Simulation summary

r2SCAN run on trigonal ordered Ga₀.₅Al₀.₅As [P3m1, no. 156], Sn incorporated on the As sublattice (site 1 of 6), 1 out of 18 finished: a-axis length = 4.011 Å, cell parameter along the c axis = 19.98 Å, average nearest-neighbor distance at the 4-coordinate dopant site = 2.614 Å, volume change per atom = 1.571 %
LDA run on cubic CsKTeCl₆ [F4̄3m, no. 216], neutral Cl vacancy defect, cell size N_atoms = 36 finished: calculated max. energy gap near EF = 1.014 eV, calculated HOMO-LUMO gap = 0.491 eV
PBEsol run on monoclinic Pb₂ZrTiO₆ [Pm, no. 6], neutral O vacancy defect (next to 2 Ti), cell size N_atoms = 30 finished: average displacement of first-nearest-neighbor atoms away from the defect site = 0.194 Å, maximum displacement of a host atom from its unrelaxed position = 0.235 Å
PET-OMat-S (machine-learned potential) run on rhombohedral ordered Mg₀.₂Zn₀.₈S [R3m, no. 160] (remark: without LO-TO splitting) finished: highest optical phonon frequency at Γ = 385 cm-1
PBE run on orthorhombic PtSi [Pnma], (001) surface, 9.0 Å film finished: work function = 4.81 eV; vs measured: PtSi (Pnma): work function 5.4 eV (approximate mid-value of reported values)
PBE+D3(BJ) run on trigonal InPN₂ [P3m1, no. 156] finished: volume per atom = 13.8 A^3/atom
PBEsol run on β-SiC, N incorporated on the C sublattice, 1 out of 16 finished: a-axis length = 4.348 Å, average nearest-neighbor distance at the 4-coordinate dopant site = 1.916 Å, volume change per atom = -0.789 %
MACE-MPA-0+D3(BJ) (machine-learned potential) run on InGa3TeSe3 [P3m1], Sb substituting for Se (site 2 of 3), 1 in 12 finished: substitutional energy = 1.55 eV
PBE run on tetragonal ordered ZnS₀.₅Se₀.₅ [P4̄m2, no. 115], neutral Zn vacancy defect, 32-site supercell, all Δμ = 0 relative to the elemental phases finished: defect formation enthalpy ΔHf = 3.53 eV
r2SCAN+D3(BJ) run on trigonal Sn₄TeS₃Se₄ [P3m1, no. 156] finished: a-axis length = 7.598 Å, cell parameter along the c axis = 6.253 Å, crystal density = 5.389 g/cm3, average distance from each atom to its closest neighbor = 2.659 Å, average interlayer distance d = 6.253 Å
PBE run on orthorhombic ordered Ga₀.₂Al₀.₈As [Imm2, no. 44] finished: calculated band-gap energy = 1.45 eV
PBEsol run on orthorhombic ordered Zr₀.₅Ti₀.₅N [Pmmn, no. 59] finished: a-axis length = 3.099 Å, lattice constant b = 4.415 Å, cell parameter along the c axis = 6.209 Å, crystal density = 6.532 g/cm3, average distance from each atom to its closest neighbor = 2.149 Å, minimum nearest-neighbour distance = 2.109 Å
PBE run on tetragonal LaCuOTe [P4/nmm, no. 129], Mg incorporated on the Cu sublattice, doped with 25% magnesium finished: a-axis length = 4.207 Å, cell parameter along the c axis = 9.741 Å, average nearest-neighbor distance at the 8-coordinate dopant site = 2.875 Å, volume change per atom = 4.186 %
EAM (force field) run on trigonal MgAl₂ [P3̄m1, no. 164], (101̄1) slab, 5.1 Å slab finished: surface energy per unit area = 0.74 J m-2
PBE+D3(BJ) run on trigonal ordered AlSe₀.₅S₀.₅ [P3m1, no. 156], 2D sheet, 2-layer finished: average distance from each atom to its closest neighbor = 2.383 Å, thickness t measured between outermost atomic centres = 12.75 Å, average interlayer distance d = 7.839 Å
PBEsol run on Na₂ReI₆, 2D sheet finished: CBM depth below vacuum = 5.16 eV
r2SCAN run on rhombohedral ordered InP₀.₄As₀.₆ [R3m, no. 160], (112̄0) slab, 8.6 Å slab finished: CBM depth below vacuum = 4.03 eV
HSE06@PBE run on rhombohedral CdCl₂ [R3̄m, no. 166], 2D sheet, 4-layer finished: calculated Eg^dir = 4.897 eV; vs measured: bulk CdCl2 (R-3m): band gap 6.4 eV (single crystal, near-normal-incidence reflectance)
optB86b-vdW run on monoclinic WMoGe₂Si₂ [C2/m, no. 12], (100) slab, 4.0 Å slab finished: electronic density of states near the Fermi level (within about 0.2 eV) = 1.041 states/eV per atom
revPBE+D3 run on layered hexagonal AlN [P63/mmc], (10-10) surface, 5.7 Å film finished: valence band maximum below the vacuum level = 4.95 eV; vs measured: AlN (P63mc): ionisation energy 9.5 eV (air-exposed epitaxial film, unchanged after sputter and anneal, synchrotron ARUPS)
r2SCAN run on Pb2SnSe2Te [Imm2], (100) surface, 8.7 Å film finished: calculated Eg^dir = 0.776 eV
TPSS run on orthorhombic W₃Ta₃B₂P₂ [Amm2, no. 38] finished: calculated band-gap energy = 0.00 eV
SevenNet-l3i5 (machine-learned potential) run on rhombohedral ordered Mg₀.₅Zn₀.₅O [R3̄m, no. 166], (101̄0) slab, 4.4 Å slab finished: surface energy per unit area = 1.65 J m-2
PBEsol run on orthorhombic NbWMo [Fmm2, no. 42], (100) slab, 7.9 Å slab finished: work function = 4.14 eV